How well do first-principles methods describe BaGd2PdO5 (P4/mbm)?

### Lattice constant a
| source | value | notes |
|---|---|---|
| PBE+U | 6.667 Å | calculated |
| PBEsol | 6.554 Å | calculated |
| experiment | 6.608 Å | diffraction |

### Lattice constant c
| source | value | notes |
|---|---|---|
| PBEsol | 5.833 Å | calculated |
| PBE+U | 5.928 Å | calculated |
| experiment | 5.873 Å | diffraction |

### Volume
| source | value | notes |
|---|---|---|
| PBE+U | 14.64 Å³/atom | calculated |
| PBE | 14.56 Å³/atom | calculated |
| SevenNet-0+D3(BJ) (machine-learned potential) | 14.37 Å³/atom | calculated |
| r2SCAN | 14.27 Å³/atom | calculated |
| PBEsol | 13.92 Å³/atom | calculated |
| experiment | 14.25 Å³/atom | diffraction |